ordered Si0.25Ge0.75C (space group P-43m) was studied in LDA, where its volume equals 11.3 Å³ per atom.
the gallium aluminum arsenide GaAl2As3 (space group Imm2) was studied in GFN1-xTB (tight binding), where its volume equals 22.4 Å³ per atom.
Na3SbS4 (space group I-43m) (+2% uniaxial strain along [111]) was studied in GGA-PBEsol, where its volume equals 22.4 Å³ per atom. In experiments on unstrained Na3SbS4 (P-421c), the volume is 23.39 Å³/atom (diffraction).
the tantalum molybdenum carbide TaMoC2 (space group P4/mmm) (+2% axial strain in the [110] direction) was studied in AM05, where its volume equals 10.7 Å³ per atom.
Within GGA-PBEsol, HfO4Si (space group I-4m2) (remark: doubtful) is found to have a volume of 11.4 Å³ per atom. When HfO4Si (I41/amd) is measured, the volume is 10.73 Å³/atom (diffraction).
CSi (space group Cm) was studied in SevenNet-0 (machine-learned potential), where its volume equals 10.6 Å³ per atom. When CSi (R3m) is measured, the volume is 10.33 Å³/atom (diffraction).
Within GGA-PBE, the calcium silver arsenide CaAgAs (space group P6_3/mmc) is found to have a volume of 23.1 Å³ per atom. Measurements on CaAgAs (P-62m) find a volume of 21.32 Å³/atom (diffraction).
Within GGA-PBE, the lead iron niobium oxide Pb2FeNbO6 (space group P4/mmm) (-0.5% biaxial strain parallel to (100)) is found to have a volume of 13.0 Å³ per atom.
Within GGA-PBEsol, ordered MgS0.4Se0.4Te0.2 (space group Imm2) is found to have a volume of 25.8 Å³ per atom.
Within SevenNet-l3i5 (machine-learned potential), ordered SrHf0.5Ti0.5O3 (space group Pmm2) is found to have a volume of 13.4 Å³ per atom.
the Ag-Cu-In compound Ag3CuIn8 (space group C222) was studied in r²SCAN, where its volume equals 21.7 Å³ per atom.
Within r²SCAN, MgZrInC (space group P-6m2) is found to have a volume of 18.4 Å³ per atom.
Mg2Cd4S3Se3 (space group P3m1) (at 6 GPa) was studied in GGA-PBEsol, where its volume equals 23.5 Å³ per atom.
ordered Sn0.5Ge0.5 (space group R-3m) (-1.5% biaxial strain parallel to (0001)) was studied in GFN1-xTB (tight binding), where its volume equals 27.9 Å³ per atom.
beta-Sn (space group I41/amd) (-2.4% uniaxial strain along [110]) was studied in PET-OMAD-S (machine-learned potential), where its volume equals 26.6 Å³ per atom. Measurements on unstrained Sn (I41/amd) find a volume of 27.06 Å³/atom (298 K, diffraction).
the tungsten molybdenum rhenium sulfide W2MoReS8 (space group Pmm2) was studied in LDA, where its volume equals 16.8 Å³ per atom.
Within GGA-PBE, the copper iron chloride CuFeCl4 (space group Cmmm) is found to have a volume of 22.3 Å³ per atom.
Within MACE-MPA-0 (machine-learned potential), the sodium magnesium aluminum oxide NaMgAlO3 (space group C2/c) is found to have a volume of 12.0 Å³ per atom.
NaLiTi2O4 (space group C2/m) (-1% biaxial strain in the (001) plane) was studied in GGA-PBEsol, where its volume equals 9.6 Å³ per atom.
Zr3Al3C5 (space group P63/mmc) (+2% biaxial strain in the (0001) plane) was studied in r²SCAN, where its volume equals 12.6 Å³ per atom.
ordered In0.5Al0.5 (space group R-3m) was studied in GGA-PBEsol, where its volume equals 21.0 Å³ per atom.
Within PBE+D3(BJ), ordered AlSe0.5S0.5 (space group R3m) is found to have a volume of 22.9 Å³ per atom.
Within r²SCAN, ordered Ga0.5Al0.5P (space group P3m1) (-0.5% axial strain in the [0001] direction) is found to have a volume of 20.4 Å³ per atom.
Within GGA-PBE, D023 MnPd3 (space group I4/mmm) (without spin polarization) is found to have a volume of 14.2 Å³ per atom. Experimentally, MnPd3 (I4/mmm) has a volume of 14.83 Å³/atom (diffraction).
Within GGA-PBEsol, FNi2P (space group R-3m) is found to have a volume of 10.8 Å³ per atom.
Within r²SCAN+rVV10, the Zn-Sn-Bi compound ZnSnBi2 (space group R3m) is found to have a volume of 34.0 Å³ per atom.
Within SevenNet-l3i5 (machine-learned potential), the Cu-Ni-In compound CuNi3In2 (space group P-6m2) (+0.5% biaxial strain parallel to (0001)) is found to have a volume of 16.1 Å³ per atom.
the potassium zinc selenide K6ZnSe4 (space group P6_3mc) was studied in GGA-PBE, where its volume equals 33.4 Å³ per atom.
Within SevenNet-0 (machine-learned potential), Mg2ZnO3 (space group P-3m1) is found to have a volume of 9.8 Å³ per atom.
Within GGA-PBEsol, the calcium tin lead chloride CaSnPbCl6 (space group P312) is found to have a volume of 29.1 Å³ per atom.
Within rVV10, the tin molybdenum telluride SnMoTe4 (space group P-6m2) is found to have a volume of 29.5 Å³ per atom.
B1 AgCl was studied in GGA-PBE, where its volume equals 22.2 Å³ per atom. Experiment gives it a volume of 21.33 Å³/atom (diffraction).